Calculated properties

When rock-salt MgS (Fm-3m) (-1% biaxial strain in the (001) plane) is calculated with RPBE, the mean atomic volume is 18 Å³ per atom. In experiments on unstrained MgS (Fm-3m), the volume is 17.61 Å³/atom (diffraction).

When hexagonal molybdenum monophosphide (+0.8% [0001] uniaxial strain) is calculated with PW91, the mean atomic volume is 15 Å³ per atom. As measured, unstrained MoP (P-6m2) has a volume of 14.35 Å³/atom (diffraction).

When vacancy-ordered double perovskite cesium chlorostannate is calculated with DFT (PBEsol), the mean atomic volume is 31 Å³ per atom. Experiment gives it a volume of 30.77 Å³/atom (diffraction).

When A7 elemental antimony is calculated with PET-OMAD-S (machine-learned potential), the mean atomic volume is 30 Å³ per atom. When it is measured, the volume is 30.21 Å³/atom (299 K, diffraction).